Computed values

With r2SCAN, we obtain for cubic Sr6In2O (Fm-3m, cubic) a K0 of 28 GPa. Calculations on hexagonal KCd(CO3)F (P-6c2, hexagonal) with r²SCAN+rVV10 yield a modulus of elasticity in shear of 22 GPa and a modulus of elasticity of 57 GPa. Calculations on orthorhombic Cu3SiO4 (Cccm, orthorhombic) with r²SCAN+U+rVV10 yield a calculated density of 4.75 g/cc and an energy relative to competing phases of 77 meV/atom. Calculations on Ca4Al6O13 (I-43m) with r²SCAN (on a learned potential's structures, which DFT didn't relax again where its forces were small, with any size correction from that potential's own relaxations) yield an interstitial Cu migration barrier along the lowest-energy path of 1.614 eV. With a search for hops corrected in HSE06 (with a learned potential, which alone relaxed some or all structures), we obtain for rhombohedral Sr6YGa(BO3)6 (R-3, rhombohedral) (ion: H, by: interstitial, directions: 3) an Em (H_i, 3D, HSE06) of 0.481 eV. With r²SCAN+rVV10, we obtain for Ac4AsTe3 (Cmmm) a modulus of elasticity in shear of 29 GPa and a modulus of elasticity of 74 GPa. Calculations on Ba3Ir(CN)3 (P63/m) with the study of doping limits (r²SCAN, against HSE06's band edges) yield a lowest Fermi level attainable by p-type doping, referenced to the VBM of -0.24 eV. With r²SCAN+U, we obtain for orthorhombic CaTiO3 (Pnma, orthorhombic) a K0 of 190 GPa. In experiments on it, the bulk modulus is 171 GPa (GdFeO3-type perovskite, isothermal, from high-pressure compression). Calculations on the (001) monoclinic Ni3Sn4 surface (C2/m, monoclinic) with r2SCAN (remark: on (001), nearest to Ni and Sn) yield an energy barrier for H2O dissociation from the molecularly adsorbed state (r²SCAN) of 0.63 eV, an Ea(H2O(g) dissociative adsorption, r2SCAN) of 0.26 eV, a r2SCAN energy of H2O fragments coadsorbed on neighboring sites of -0.30 eV and an energy of the H2O dissociation transition state with the r2SCAN functional of 0.265 eV. With r2SCAN, we obtain for orthorhombic Ca7Ge3N2 (Cmmm, orthorhombic) an enthalpy of formation of -0.86 eV atom⁻¹. Calculations on Bi3SbS6 (P21/m) with r2SCAN yield an electronic contribution to the dielectric constant from r2SCAN of 11.48. Calculations on cubic V2Ni21B6 (Fm-3m, cubic) (spin-paired calculation) with r2SCAN yield an average volume per atom of 9.5 Å^3/atom. Calculations on the (101) tetragonal SrLa2Sc2O7 surface (I4/mmm, tetragonal) with r2SCAN yield a VBM depth below vacuum of 4.16 eV. With r²SCAN+rVV10, we obtain for the Ne_{i} defect in tetragonal Hg4BeSe5 (I-4, tetragonal) an E_bind (single Ne interstitial) of -0.58 eV, a lattice volume expansion due to a single neon interstitial of 7.3 Å³ and a Ne-induced change in net cell magnetic moment (one atom added) of 0.00 μ_B. With r2SCAN, we obtain for triclinic Gd2NBr3 (P-1, triclinic) (remark: the magnetic order is undecided) a total magnetic moment per atom of 0.00 μ_B/atom. With r2SCAN, we obtain for orthorhombic Ca5Ir (Pnma, orthorhombic) a K0 of 25 GPa. Calculations on hexagonal Ti36CS36 (P-6m2, hexagonal) (spin-paired calculation) with r2SCAN yield an average volume per atom of 14.8 Å^3/atom. Calculations on cubic ordered Ge0.125Si0.875 (P-43m, cubic) with r²SCAN, without spin-orbit coupling, at 300 K yield a conduction-band density of states effective mass of 0.34 m_0 and a hole DOS mass of 1.15 m_0. With r2SCAN, we obtain for the (100) cubic ZrC surface an E_ads(H) from r2SCAN of -0.62 eV, a ΔE_ads(OH) at the r²SCAN level of -0.103 eV and an E_ads(H) − E_ads(OH) (r²SCAN) of -0.52 eV. Calculations on the (110) surface of MgP4 (P21/c) with r2SCAN yield a surface energy σ of 0.84 J m⁻². Calculations on triclinic Y8MnSc23O48 (P1, triclinic) with r2SCAN yield a K0 of 173 GPa. With HSE06, we obtain for Sr4Cr3O9 (P3) a computed bandgap energy of 1.34 eV. With r2SCAN, we obtain for Cu6Au (R-3m) a calculated density of 11.02 g/cc, an energy relative to competing phases of 49 meV/atom, a cohesive energy of 3.80 eV atom⁻¹ and an electronic DOS g(EF) of 0.30 per eV per atom. Calculations on the (100) monoclinic LaAs2P3 surface (P2_1/m, monoclinic) with the study of adsorption in HSE06+D4 (starting from r²SCAN+rVV10's structures) yield an adsorption energy ΔE_O calculated with HSE06+D4 of -0.19 eV, an adsorption energy ΔE_S calculated with HSE06+D4 of -0.64 eV and an E_ads(O) − E_ads(S) (HSE06+D4) of 0.443 eV. Calculations on the Cr_{Ga} defect in tetragonal CuZn2GaTe4 (I-42m, tetragonal) with r²SCAN, against HSE06's band edges yield a depth of the donor charge transition level from the CBM of 1.44 eV, an acceptor charge transition level referenced to the VBM of 0.80 eV and a depth of the deepest CTL from the closest band edge of 0.80 eV. Calculations on hexagonal ThGa2 (P6/mmm, hexagonal) with r²SCAN+rVV10 yield a K0 of 104 GPa. With r²SCAN+rVV10, we obtain for the (10-10) hexagonal K6MnTe4 surface (P6_3mc, hexagonal) a VBM depth below vacuum of 3.06 eV. With r2SCAN, we obtain for CuAu-I ordered InGaAs2 (P-4m2) an average volume per atom of 25.5 Å^3/atom. Calculations on MgInF5 (C2/c) with a learned potential, on slabs that it relaxed and DFT didn't yield a Wulff-averaged surface energy from slabs optimized by a machine learning interatomic potential without DFT relaxation of 0.60 J m⁻², a surface area share of the dominant form in the equilibrium morphology (slabs relaxed by ML potential, not DFT) of 46 %, a flatness of the equilibrium crystal shape from slabs relaxed with a machine-learning potential rather than DFT of 1.06, an elongation of the equilibrium crystal shape from slabs relaxed with a machine-learned potential rather than DFT of 1.619 and an ECS sphericity from MLFF-relaxed slabs without DFT relaxation of 0.88. With r²SCAN+rVV10, we obtain for BaCdGeTe4 (Ama2) an enthalpy of formation of -0.79 eV atom⁻¹. Calculations on Y3GaO6 (R-3) with HSE06 yield a computed bandgap energy of 5.90 eV. Experiment gives Y3GaO6 (Cmc21) a band gap of 5.49 eV (powder, UV-visible absorption). Calculations on tetragonal Cd2GeSiP4 (I-4, tetragonal) with r²SCAN+rVV10 yield a calculated density of 4.31 g/cc, an energy relative to competing phases of 0 meV/atom and a cohesive energy of 3.43 eV atom⁻¹.